DFT (PBEsol) predicts that the (0 1 0) facet of orthorhombic TaWMoP3 [Amm2] (4.9 Å thin film) has a mean nearest-neighbour distance of 2.442 Å, a slab thickness between the outermost nuclei of 3.683 Å and a smallest interatomic separation of 2.391 Å. r²SCAN+rVV10 predicts that the (0 1 0) facet of monoclinic NbVO5 [Cm] (7.4 Å thin film) has an ionisation energy of 7.30 eV. rev-vdW-DF2 gives the (10-10) facet of δ′-niobium nitride (10.2 Å thin film) a D(E) averaged from about 0.2 eV below to about 0.2 eV above E_F of 0.504 states/eV per atom. DFT (PBEsol) predicts that P substituting for S (next to 4 Zn) in HgZn3S2Se2 [Pmm2] (1 in 8) has a calculated largest gap near E_F of 0.625 eV and a calculated HOMO-LUMO gap of 0.000 eV. DFT (PBE) predicts that the (11-20) facet of trigonal Sn3Si [P3m1] (8.8 Å thick hydrogen-passivated film) has an ionisation energy of 4.77 eV. DFT-LDA predicts that a bismuth-on-tellurium substitution (6-fold site) in trigonal Sn2GeSeTe2 [P3m1] (1 in every 8 substituted) (remark: doubtful: it includes the strain energy of another functional's geometry) has a substitution energy E_sub of 0.84 eV. HSEsol gives the (0001) facet of hexagonal Li2MgPb [P63/mmc] (17.3 Å thin film) (remark: doubtful: the k-mesh, or the interpolation on it, may be too coarse) a workfunction of 3.05 eV. DFT (PBEsol) gives the (0 0 1) facet of α-molybdenum disilicide [I4/mmm] (3.9 Å thin film) a specific surface energy of 2.58 J/m2. HSE06@PBE gives the (0 0 1) facet of tetragonal sodium tetrathiostannate (Na4SnS4) [P-421c] (7.0 Å thin film) an ionisation energy of 6.65 eV. PBE+D3 predicts that the (1 0 0) facet of tetragonal LaBiOSe2 [P4/nmm] (8.2 Å thin film) has an ionisation energy of 4.86 eV. PBE0@PBE gives rhombohedral YInAl2O6 [R32] a calculated bandgap energy of 4.68 eV. DFT (PBE) predicts that In5SbPAs3 [P1] has a calculated bandgap energy of 0.00 eV. DFT (PBE) predicts that zinc-blende GaSb [F-43m] has a volume per atom of 30.0 A^3/atom. DFT (PBEsol) gives a bismuth-on-tin substitution in cubic K2Sn2O3 (1 in every 8 substituted) a substitution energy E_sub of 1.84 eV. r2SCAN meta-GGA predicts that tr6-calcium digermanide has a cell parameter a of 4.004 Å and a unit-cell edge length c of 30.37 Å. Measurements on it find a = 3.99, c = 30.645 Å (6-layer polytype, powder, X-ray diffraction). DFT (PBE) gives the (1 1 0) facet of tetragonal MoFeCuMg [P4mm] (7.5 Å thin film) a magnetic moment of 0.65 Bohr magnetons per atom. HSEsol predicts that the (1 1 1) facet of vacancy-ordered double perovskite rubidium hexachlorotitanate [Fm-3m] (17.7 Å thin film) has a conduction band minimum below the vacuum level of 4.19 eV. DFT (PBE) predicts that orthorhombic WTaSi4 [Cmmm] has a D(E) averaged from about 0.2 eV below to about 0.2 eV above E_F of 0.238 states/eV per atom. DFT (PBE) gives the (0001) facet of hexagonal chromium disilicide (8.5 Å thin film) (remark: doubtful) a workfunction of 4.19 eV. Experiment gives CrSi2 (P6222) a work function of 3.78 eV. PET-OMat-S+D3(BJ) (machine-learned potential) predicts that monoclinic WMo2Se6 [Cm] has a Voigt–Reuss–Hill shear modulus of 35.24 GPa, an isotropic Young's modulus in the Voigt–Reuss–Hill (VRH) scheme of 87.13 GPa and a polycrystalline Poisson's ratio ν (Hill average) of 0.236. rev-vdW-DF2 gives a nanosheet of rhombohedral tin(II) telluride (SnTe) [R-3m] (number of layers: 3) (remark: doubtful: the gap is so narrow that the bands may be crossed or inverted) a calculated smallest direct gap of 0.151 eV. When SnTe (ferroelectric distorted rock salt, 1 unit cell thick, Fm-3m) is measured, the band gap is 1.5 eV (few layers, film, 0.63 nm, (001) face, 4.7 K, scanning tunneling spectroscopy). RPBE gives the (010) surface of β-PtI2 [P21/c] (12.8 Å film) (remark: doubtful: it includes the strain energy of another functional's geometry) a specific surface energy of 0.28 J/m2. DFT (PBE) gives tetragonal MnAu2 [I4/mmm] (remark: doubtful: it includes the strain energy of another functional's geometry) a formation enthalpy of -0.14 eV atom⁻¹. PET-OMAD-S (machine-learned potential) predicts that InGa2Al3P6 [P1] has a volume per atom of 21.1 A^3/atom. DFT (PBE) predicts that orthorhombic nickel germanide (NiGe) [Pmmn] has a volume per atom of 13.4 A^3/atom. When NiGe (Pnma) is measured, the volume is 13.40 Å³/atom (diffraction). DFT-LDA predicts that the (11-20) surface of In3NAs2 [P3m1] (6.0 Å film) has a mean nearest-neighbour distance of 2.353 Å, a slab thickness between the outermost nuclei of 4.850 Å and a smallest interatomic separation of 2.061 Å. r2SCAN meta-GGA gives the (11-20) facet of rhombohedral HfTaC2 [R-3m] (9.6 Å thin film) a D(E) averaged from about 0.2 eV below to about 0.2 eV above E_F of 0.352 states/eV per atom. DFT (PBEsol) predicts that Ag substituting for Cu in CuCo2S4 [I41/amd] (1 in 4) has a D(E) averaged from about 0.4 eV below to about 0.4 eV above E_F of 0.462 states/eV per atom. RPBE predicts that orthorhombic HfTiN2 [Pmmn] has a D(E) averaged from about 0.4 eV below to about 0.4 eV above E_F of 0.336 states/eV per atom. HSE06 hybrid DFT gives the (1 1 0) facet of zinc-blende indium nitride (8.8 Å thin film) a conduction band minimum below the vacuum level of 4.66 eV. Experiment gives InN (P63mc) an electron affinity of 5.8 eV (approximate). HSE06 hybrid DFT predicts that a nanosheet of Bi2S2Se (remark: doubtful) has an ionisation energy of 6.55 eV. DFT (PBEsol) predicts that the (1 1 0) facet of zinc-blende ZnS (17.0 Å thin film) has a mean nearest-neighbour distance of 2.294 Å, a slab thickness between the outermost nuclei of 15.45 Å and a smallest interatomic separation of 2.246 Å.